ordered Cd0.5Hg0.5Cu2SiSe4 in Pm by PBE -> volume 23.8 Å³/atom
MgAl2TiO6 in P4/mmm by PBEsol -> volume 9.3 Å³/atom
cubic perovskite caesium germanium iodide by TPSS -> volume 43.4 Å³/atom; vs lab value: CsGeI3 (R3m): volume = 42.79 Å³/atom (293 K, diffraction)
BiS3Sb in Cc by PBE -> volume 29.3 Å³/atom
MoN2Nb in P4/mmm by PET-OMat-S (machine-learned potential) -> volume 10.6 Å³/atom
nickel in Fd-3m, under 4.5 GPa pressure by LDA -> volume 10.3 Å³/atom; vs lab value: Ni (Fm-3m) at ambient pressure: volume = 10.94 Å³/atom (diffraction)
orthorhombic MgSiN2 in Pna21, +2% uniaxial strain along [100] by SevenNet-l3i5 (machine-learned potential) -> volume 11.0 Å³/atom
N4Si2Zr in Pm by MACE-MPA-0 (machine-learned potential) -> volume 12.5 Å³/atom
ordered PtNiSi0.5Ge1.5 in Pm by r2SCAN -> volume 14.7 Å³/atom
Au4BaBi2 in R-3m, biaxial ε∥ = +2%, (0001) plane by PBE -> volume 28.6 Å³/atom
cristobalite-type germanium oxide in P4_12_12 by LDA -> volume 13.6 Å³/atom; vs lab value: GeO2 (P42/mnm): volume = 9.22 Å³/atom (diffraction)
Cd3SSeTe in Imm2 by Stillinger-Weber (force field) -> volume 28.6 Å³/atom
Al6NbTi in Cmmm, -0.5% strain applied along the [100] axis by PBEsol -> volume 15.6 Å³/atom
ordered NbWS3.5Se0.5 in Pm, -2.4% strain applied along the [100] axis by PBE+D3(BJ) -> volume 18.0 Å³/atom
Er6Ni2Sn in Immm by PBE -> volume 24.6 Å³/atom
Hg3SeTe2 in P3m1 by Stillinger-Weber (force field) -> volume 31.8 Å³/atom
InN4Sc2Y in I-4m2, +1.6% strain applied along the [110] axis by PET-OMat-S (machine-learned potential) -> volume 12.9 Å³/atom
O6RuSnSr2 in I4/m by LDA (remark: not the ground state) -> volume 12.4 Å³/atom
La2NP in P4/mmm by PBE -> volume 23.5 Å³/atom
ordered MnSe0.5Te0.5 in P-6m2, biaxial ε∥ = -1%, (11-20) plane by PBE -> volume 20.9 Å³/atom
C2Li3Sn in Imm2 by PBE -> volume 17.2 Å³/atom
ordered Sn0.125Ge0.875S0.25Se0.75 in Pm, biaxial ε∥ = +0.8%, (001) plane by rev-vdW-DF2 -> volume 23.7 Å³/atom
Sr3CrN3 in P63/m, at 2.5 GPa by PBE -> volume 19.0 Å³/atom
LiCuS in P63/mmc, +1% biaxial strain in the (0001) plane by PBE+D3 -> volume 14.5 Å³/atom
AsGa4NP2 in R3m by MACE-MPA-0 (machine-learned potential) -> volume 19.2 Å³/atom
Se5Sn4Zn in I4/mmm, under 3 GPa pressure by PBEsol -> volume 23.8 Å³/atom
CoSbZr4 in P4/mcc by PBE -> volume 20.9 Å³/atom
L10 FePd in P4/mmm by PBEsol -> volume 13.2 Å³/atom
Ge3Pd5Ru in Amm2 by PET-OMat-S (machine-learned potential) -> volume 15.4 Å³/atom
ordered MgS0.5Se0.5 in P3m1 by PBEsol -> volume 24.3 Å³/atom
Hf3TiSi8 in C222, +1% biaxial strain in the (001) plane by PBE -> volume 16.0 Å³/atom
CaCdF4 in R-3m by PBE -> volume 13.9 Å³/atom